First-principles data

MgZn3SeTe3 (space group Cm), neutral Te vacancy (next to 4 Zn), 32-atom cell by r2SCANh => calculated widest gap near the Fermi level 1.656 eV, calculated gap between filled and empty levels 1.656 eV
Sr4Al6O12S (space group I-43m) by evGW0@r2SCAN => calculated widest gap near the Fermi level 5.843 eV, calculated gap between filled and empty levels 5.843 eV
SrSnF6 (space group Fm-3m), Ga substituting for Sn, 1 in 4 by DFT (PBEsol) => calculated widest gap near the Fermi level 5.446 eV, calculated gap between filled and empty levels 0.000 eV
filled skutterudite Fe$_4$P$_{12}$Th, neutral Li$_{i}$, supercell of 34 atoms by DFT (PBEsol) => calculated widest gap near the Fermi level 0.354 eV, calculated gap between filled and empty levels 0.000 eV
Sr2SnO4 (space group P42/ncm), Mo substituting for Sn, 1 in 4 by HSE06 hybrid DFT => calculated widest gap near the Fermi level 1.936 eV, calculated gap between filled and empty levels 1.780 eV, net spin moment of the cell 2 μB; vs experiment: undoped Sr2SnO4 (Cmce): optical gap = 4.6 eV (roughly, at an unstated temperature, by optical absorption)
barium vanadium oxide (BaV$_2$O$_6$) (space group C222, #21), P$_{O}$ (site 1 of 5), sublattice concentration 1/18 by HSE06 hybrid DFT (remark: doubtful) => calculated widest gap near the Fermi level 1.648 eV
K2BC3N3 (space group Fdd2), Se substituting for N (4-fold site), 1 in 12 by DD-r2SCANH => calculated widest gap near the Fermi level 4.082 eV, calculated gap between filled and empty levels 4.082 eV, net spin moment of the cell 1 μB, largest spin moment on one atom 0.439 μB
Pt3Rb2Se4 (space group Fmmm), potassium dopant on a rubidium site, on 1 of 8 sublattice sites by HSE06 hybrid DFT => calculated widest gap near the Fermi level 2.004 eV, calculated gap between filled and empty levels 2.004 eV
M-type LuO$_4$Ta, Fe$_{Ta}$, sublattice concentration 1/4 by HSE06 hybrid DFT => calculated widest gap near the Fermi level 2.279 eV, calculated gap between filled and empty levels 2.279 eV, net spin moment of the cell 3 μB, largest spin moment on one atom 2.764 μB
Cd2ZnS2Se (space group Cm), Al substituting for Zn, 1 in 5 by DFT (PBEsol) (remark: doubtful: it relaxed to a cell whose proportions differ from the given one's by over 8%) => calculated widest gap near the Fermi level 1.052 eV, calculated gap between filled and empty levels 0.000 eV
HLi$_3$O$_4$Te (space group P2$_1$/m, #11), Pb$_{Li}$ (site 1 of 2), sublattice concentration 1/12 by mBEEF => calculated widest gap near the Fermi level 2.400 eV, calculated gap between filled and empty levels 0.000 eV
sodium lithium barium hydride (NaLiBa$_2$H$_6$) (space group P4/mmm, #123), neutral V$_{Na}$, supercell of 40 atoms by HSE06 hybrid DFT => calculated widest gap near the Fermi level 3.017 eV, calculated gap between filled and empty levels 0.000 eV